crystal & space group & system & functional & remark & result & experiment \\
\hline
TlGaTe2 (thallium gallium telluride) & I4/mcm, tetragonal & Ge substitutional on Ga (Ge_Ga), substitution level 1/8 & SevenNet-l3i5 (machine-learned potential) & - & substitutional energy 0.82 eV & - \\
CoNi3Al4 & Im-3m & neutral B interstitial, 32-atom cell, from the pure elements & PBE & doubtful: it includes the strain energy of another functional's geometry & defect formation energy 2.94 eV & - \\
GaS (gallium(II) sulfide) & P63mc, hexagonal & - & LDA & - & mean atomic volume 20.8 Å3/atom & GaS (P63/mmc): volume 21.57 Å³/atom (diffraction) \\
CO2 (carbon dioxide) & P3121, trigonal & - & PBE+D3(BJ) & - & calculated minimum direct band gap 6.388 eV & - \\